Calculated properties

Experimentally, CdS (F-43m) has a volume of 24.81 Å³/atom (diffraction). Calculations on CdS (No. 152) with LDA (remark: doubtful) yield an atomic volume of 19.2 Å³/atom.

Calculations on Cd2SSe (No. 115) with PET-OMAD-S (machine-learned potential) yield an atomic volume of 26.4 Å³/atom.

Calculations on Li2Al2SSe3 (C2) with LDA yield an atomic volume of 21.4 Å³/atom.

With PBEsol, we obtain for BeSe2 (No. 205) an atomic volume of 16.8 Å³/atom.